DFT results

Formula	Space group	Case	Theory	Remark	Highest Γ-point phonon frequency [cm⁻¹]	expt.
Sn5S3Se2	C2/m	-	PET-OMAD-S (machine-learned potential)	without LO-TO splitting	188	-
monoclinic ordered AcLuTe2.5S0.5	Cm	-2.4% equibiaxial strain in (010)	PET-MAD-S 1.6 (machine-learned potential)	without LO-TO splitting	216	-
tetragonal iridium oxide	P42/mnm	under +1.12% shear between [100] and [001]	MACE-MPA-0 (machine-learned potential)	without LO-TO splitting	661	unstrained IrO2 (rutile, P42/mnm): highest zone-centre phonon = 752 cm⁻¹ (Raman scattering)
HfNbSe2Te2	P-3m1	-	rVV10	without LO-TO splitting	241	-
MgSnO3	Pnma	-	rigid-ion Morse (force field)	without LO-TO splitting	793	-
Lu2SbTe	P4/mmm	-	LDA	without LO-TO splitting	166	-
PbTi2O5	C2	-	HSE06	without LO-TO splitting	833	-
cubic AcSCl	F-43m	+1% equibiaxial strain in (111)	PBEsol	without LO-TO splitting	222	-
tetragonal GaPt3Ti2	P4/mmm	-	MACE-MPA-0 (machine-learned potential)	without LO-TO splitting	228	-
W3Si4	I4/mmm	+1.12% shear strain between [110] and [001]	PET-OMat-S (machine-learned potential)	without LO-TO splitting	414	-
trigonal Al2CuPt3	P3m1	+1.2% equibiaxial strain in (0001)	PET-MAD-S 1.6 (machine-learned potential)	without LO-TO splitting	417	-
tetragonal Ru4FeMnTa2	I4/mmm	-	r²SCAN	without LO-TO splitting	269	-
trigonal ordered Cd0.25Zn0.75Se0.75Te0.25	P3m1	under uniaxial strain of +0.75% in the [11-20] direction	r²SCAN	without LO-TO splitting	225	-
monoclinic ScAg5F8	C2/m	-	PBEsol	without LO-TO splitting	470	-
orthorhombic Cu2NiSc3	Cmmm	under 6 GPa pressure	r²SCAN	without LO-TO splitting	260	-
monoclinic Sn2HfS4Se2	Cm	+2.4% equibiaxial strain in (001)	PET-OMAD-S+D3(BJ) (machine-learned potential)	without LO-TO splitting	310	-
rhombohedral ZrSSe	R-3m	-	rVV10	without LO-TO splitting	311	-
rhombohedral In2Sc2S	R-3m	under uniaxial strain of -1% in the [11-20] direction	r²SCAN	without LO-TO splitting	362	-
monoclinic LuBrI2	P21/m	+1.5% equibiaxial strain in (010), other strain components zero	r²SCAN+D3(BJ)	without LO-TO splitting	164	-
RhPt2Ga2	P-3m1	-	PBEsol	without LO-TO splitting	233	-
orthorhombic PtIrWV	Pmmm	-	HSE12	without LO-TO splitting	244	-
rhombohedral Sn2LaNaO6	R3	-	SevenNet-l3i5 (machine-learned potential)	without LO-TO splitting	693	-
trigonal Al3N2P	P3m1	under +1.5% shear between [0001] and [11-20]	SevenNet-0 (machine-learned potential)	without LO-TO splitting	719	-
half-Heusler RhScTe	-	+2.25% equibiaxial strain in (001)	optB86b-vdW	without LO-TO splitting	232	-
hexagonal GaRuY	P-6m2	-	PET-OMAD-S (machine-learned potential)	without LO-TO splitting	236	-
rhombohedral ZnCaBr2	R-3m	cell parameters taken from CaHgBr2	r²SCAN	without LO-TO splitting	232	-
rhombohedral BaSrNBr	R-3m	-	r²SCAN	without LO-TO splitting	424	-
K2HfI6	R-3	-	r²SCAN+D3(BJ)	without LO-TO splitting	152	-
CsAcOSe	R3m	-	r²SCAN	without LO-TO splitting	280	-
Ba3SrMg2S6	Cm	-	r²SCAN	without LO-TO splitting	312	-
triclinic gold(III) bromide	P-1	-	HSE06+D3	without LO-TO splitting	262	-
tetragonal HgNaFrS2	I-4m2	-	r²SCAN	without LO-TO splitting	274	-